{"formula": "Ag₃NO₃S", "sg": "R3c, #161", "xc": "PBE0+SOC", "average volume per atom [Å³ per atom]": 14.9, "measured": "Ag3NO3S (P213): volume 15.58 Å³/atom (diffraction)"}
{"formula": "In₃GaSbAs₃", "sg": "Amm2, #38", "case": "(100) plane strained biaxially by +2.4%", "xc": "HSE06 hybrid DFT", "average volume per atom [Å³ per atom]": 29.6}
{"formula": "CaPbSeO₆", "sg": "P312, #149", "xc": "r2SCAN meta-GGA", "average volume per atom [Å³ per atom]": 13.2}
{"formula": "CH₄", "sg": "I4̄3m, #217", "case": "under 1.5 GPa", "xc": "HSE06+D3", "remark": "doubtful: two programs disagree under rVV10", "average volume per atom [Å³ per atom]": 7.6}